First-principles data

Q: What does GGA-PBEsol give for hexagonal BaAu2 (P6/mmm, no. 191)?
A: The lattice parameter a is 4.789 Å, the mass per unit volume is 10.85 g/cc and the average nearest-neighbor distance is 2.990 Å.
In the lab, it shows a = 4.804, c = 4.119 Å.

Task: estimate the GGA-PBEsol result for GaAl2PAs2 (P3m1).
Answer: lattice parameter a 3.964 Å, c 9.702 Å, mass per unit volume 3.830 g/cc and average nearest-neighbor distance 2.411 Å

Task: estimate the GGA-PBEsol result for rhombohedral GaBAsSb (R3m, no. 160).
Answer: lattice parameter a 3.836 Å, c 19.06 Å, mass per unit volume 5.684 g/cc, average nearest-neighbor distance 2.221 Å, min. Sb–1NN distance 2.332 Å and longest Sb bond length in the first coordination shell 2.631 Å

Task: estimate the r2SCAN meta-GGA result for ferroelectric sodium nitrite (under biaxial strain of +1% in the (010) plane) (remark: doubtful).
Answer: lattice parameter a 3.492 Å, min. Na–1NN distance 2.431 Å and longest Na bond length in the first coordination shell 2.587 Å
In experiments on NaNO2 (Imm2), a = 3.518, b = 5.382, c = 5.535 Å (120 K, on the paper's own axes).

Q: What does GGA-PBEsol give for ZnTe (F-43m) (+3% uniaxial strain along [111])?
A: The lattice parameter a is 6.104 Å, the mass per unit volume is 5.642 g/cc, the average nearest-neighbor distance is 2.636 Å, the min. Te–1NN distance is 2.636 Å and the longest Te bond length in the first coordination shell is 2.666 Å.
In the lab, unstrained ZnTe (F-43m) shows a = 6.088 Å and a density of 5.636 g/cm³ (300 K).

Q: What does GGA-PBEsol give for rutile ZnF2 (P42/mnm)?
A: The lattice parameter a is 4.719 Å, the c is 3.129 Å, the mass per unit volume is 4.928 g/cc and the average nearest-neighbor distance is 2.028 Å.
Experiment gives ZnF2 (P42/mnm) a = 4.704, c = 3.134 Å (rutile, diffraction) and a density of 4.84 g/cm³ (tetragonal).

Task: estimate the r2SCAN meta-GGA result for InAl2NAs2 (I-4m2) (-1% biaxial strain in the (001) plane).
Answer: lattice parameter a 3.785 Å, c 15.88 Å, mass per unit volume 4.855 g/cc, average nearest-neighbor distance 2.249 Å, min. In–1NN distance 2.552 Å and longest In bond length in the first coordination shell 2.552 Å

Task: estimate the GGA-PBEsol result for tetragonal SrZnAsF (P4/nmm, no. 129).
Answer: lattice parameter a 4.074 Å, c 9.028 Å, mass per unit volume 5.473 g/cc and average nearest-neighbor distance 2.512 Å